Within DFT-PBEsol, tetragonal Ca3BN3 [P4/mmm] (-1.2% isotropic strain within the (001) plane) is found to have a lowest zone-center optical phonon frequency (negative if imaginary) of 105.9 cm-1. delafossite CuGaO2 [R-3m] was studied in GW (G0W0 from PBE), where its computed energy gap equals 2.13 eV. Experimentally, CuGaO2 (R-3m) has a band gap of 2.55 eV (powder, optical absorption). ScAu2 [I4/mmm] was studied in DFT (LDA), where its computed energy gap equals 0.00 eV. Within CHGNet 0.3.0 (machine-learned potential), sphalerite-type cadmium selenide is found to have an E − E_WZ of -0.14 meV atom⁻¹. Within DFT-r2SCAN, rocksalt yttrium arsenide [Fm-3m] (-1.5% isotropic strain within the (001) plane) (remark: doubtful) is found to have an unscreened plasma energy in the basal plane of 1.931 eV. Within DFT-PBEsol, shandite-type Sn2Ni3S2 [R-3m] (-0.75% isotropic strain within the (0001) plane) is found to have an a-axis length of 5.384 Å, a c of 13.09 Å, a crystallographic density D_x of 7.241 g/cm3, a mean NN distance of 2.314 Å, a shortest S–X distance (X in the first shell) of 2.165 Å and a longest S bond length in the first coordination shell of 2.165 Å. When unstrained Sn2Ni3S2 (R-3m) is measured, a = 5.461, c = 13.188 Å. When unstrained Sn2Ni3S2 (rhombohedral, R-3m) is measured, the density is 6.97 g/cm³ (calculated from X-ray cell). Within DFT-PBEsol, hexagonal SiC (silicon carbide) [P63/mmc] is found to have a density of electronic states g(E) within roughly 0.2 eV on either side of the Fermi level of 0.119 states/eV per atom and an energy relative to zinc blende of 706.7 meV atom⁻¹. tetragonal Ti2MoN3 [I4/mmm] was studied in DFT-PBEsol, where its basal-plane ρλ equals 4.829 10⁻¹⁶ Ω m², its c-axis resistivity scaling figure of merit (ρ_0λ) equals 8.646 10⁻¹⁶ Ω m², its ν (Hill average) equals 0.300, its aggregate compressional wave velocity V_P equals 8.722 km s⁻¹, its transverse sound velocity v_t of the polycrystalline aggregate equals 4.658 km s⁻¹ and its Debye temperature from elastic constants equals 731.9 K. tetragonal LaCa [P4/mmm] was studied in DFT (LDA), where its transverse sound velocity v_t of the polycrystalline aggregate equals 1.691 km s⁻¹ and its Debye temperature from elastic constants equals 171.9 K. Within HSE06@PBE, antifluorite lithium telluride is found to have a computed minimum direct band gap of 4.024 eV. hexagonal NbKS2 [P63/mmc] was studied in DFT (LDA), where its volume per atom equals 18.9 Å³ per atom. In experiments on it, the volume is 19.65 Å³/atom (diffraction). Within PBEsol on HSE06 bands + SOC, cubic boron nitride (at a pressure of 6 GPa) is found to have an isotropic average of the electron mobility at T = 300 K of 1301 cm² V⁻¹ s⁻¹ and a 300 K hole mobility μ_p, avg. over crystal directions of 382.7 cm² V⁻¹ s⁻¹. Measurements on BN (cubic, F-43m) at ambient pressure find an electron mobility of 200 cm²/(V s) (300 K) and a hole mobility of 500 cm²/(V s) (300 K).